When EuGe2-type barium disilicide ((10-10) biaxial strain, ε∥ = +1.5%, ε⊥ = 0) is calculated with GGA-PBEsol (remark: without LO-TO splitting), the top zone-centre optical mode is 401 cm⁻¹. As measured, BaSi2 (orthorhombic, Pnma) has a highest zone-centre phonon of 486 cm⁻¹ (film, Raman microscopy). When Cu4As in I4/m is calculated with SOGGA11 (remark: without LO-TO splitting), the top zone-centre optical mode is 195 cm⁻¹. When MgLa2HfO6 in R3 is calculated with GGA-PBEsol (remark: without LO-TO splitting), the top zone-centre optical mode is 703 cm⁻¹. When Al2SeS in R3m is calculated with PBEsol+D3 (remark: without LO-TO splitting), the top zone-centre optical mode is 490 cm⁻¹. When In2Al2P3Sb in Pmm2 is calculated with GGA-PBEsol (remark: without LO-TO splitting), the top zone-centre optical mode is 397 cm⁻¹. We ran DFT-LDA on Sb2S2Se in R-3m (-0.75% (0001) biaxial strain) (remark: doubtful: it relaxed to a cell whose proportions differ from the given one's by over 8%; without LO-TO splitting) and found that its top zone-centre optical mode is 283 cm⁻¹. When Mg5PdSn in P4/mmm is calculated with GGA-PBEsol (remark: without LO-TO splitting), the top zone-centre optical mode is 293 cm⁻¹. We ran GGA-PBEsol on MgRhNi2C in P4/mmm (remark: without LO-TO splitting) and found that its top zone-centre optical mode is 560 cm⁻¹. When CuAu-I ordered InGaAs2 in P-4m2 is calculated with PET-OMat-S+D3(BJ) (machine-learned potential) (remark: without LO-TO splitting), the top zone-centre optical mode is 239 cm⁻¹. When Cd5Se2Te3 in R3m is calculated with GGA-PBEsol (remark: without LO-TO splitting), the top zone-centre optical mode is 187 cm⁻¹. We ran GGA-PBEsol on HgSc2Se2Te2 in C2 (remark: without LO-TO splitting) and found that its top zone-centre optical mode is 279 cm⁻¹. When Sc2AlN3 in Immm (ε_[001] = -0.5%, uniaxial) is calculated with GGA-PBEsol (remark: without LO-TO splitting), the top zone-centre optical mode is 628 cm⁻¹.